formula, symmetry, method, mean atomic volume [Å3/atom], observed
LaNi2B2C, I4/mmm, r²SCAN, 11.6, -
K2Nb2O5, P4/mmm, r²SCAN, 14.4, -
orthorhombic Be6SiO8, Pmn2_1, r²SCAN, 7.6, -
hexagonal Ta2VWSe6, P6_322, r²SCAN, 20.1, -
cubic Ag3Sn2Ge3As6, I-43m, r²SCAN, 23.0, -
orthorhombic RuGaAl, Fdd2, r²SCAN, 13.8, -
monoclinic La2YTa2SbO12, C2/c, HSEsol, 12.9, -
rhombohedral Ba4O3, R-3m, r2SCAN+rVV10, 25.8, -
orthorhombic TiW2Tc, Pmma, r²SCAN, 15.4, -
FeTi6SbO16, P2, r2SCAN+U, 10.4, -
CoSc6AlO12, R-3, r²SCAN, 11.0, -
orthorhombic Ba(IO3)2, Fdd2, r2SCAN+rVV10, 18.5, -
Ge3SiO8, P21/c, r²SCAN, 8.9, -
hexagonal Sn2MoS2, P-6m2, vdW-DF-cx, 21.6, -
rhombohedral CuBe3AlO5, R3m, r²SCAN, 8.0, -
rhombohedral Tl2CaS2, R-3m, r2SCAN+rVV10, 27.4, -
cubic FrH, Fm-3m, r²SCAN, 34.4, -
cubic Ru2ZrGe, Fm-3m, r2SCAN+rVV10, 15.1, -
tetragonal Nb3Mo2Ru2Ga2, I4/mmm, GGA-PBEsol, 15.3, -
trigonal LiPd2Be15, P3m1, r²SCAN, 8.9, -
orthorhombic Ra2Pt2Cu, Immm, GGA-PBEsol, 25.4, -
rhombohedral ZnNi3O7, R-3, r2SCAN+U, 10.0, -
monoclinic LiCu2O3, Cc, r²SCAN, 9.4, -
antiperovskite Ca3SnO, -, r²SCAN, 22.4, volume = 22.59 Å³/atom (diffraction)
trigonal Zr11N12, P-3m1, r²SCAN, 12.4, -
Pa2AlGe5, P4/mmm, r²SCAN, 19.3, -
tetragonal CaAgTeF, P4/nmm, r²SCAN, 20.8, -
monoclinic In8Te12S3, C2/c, r2SCAN+rVV10, 32.3, -
Y3BO, C2/m, GGA-PBEsol, 19.3, -
tetragonal CuAl3P2Se2, P-4m2, r2SCAN+rVV10, 20.9, -
tetragonal Sn5Te4I, I4/m, r2SCAN+rVV10, 32.7, -
GaSn9, I-4, r²SCAN, 34.1, -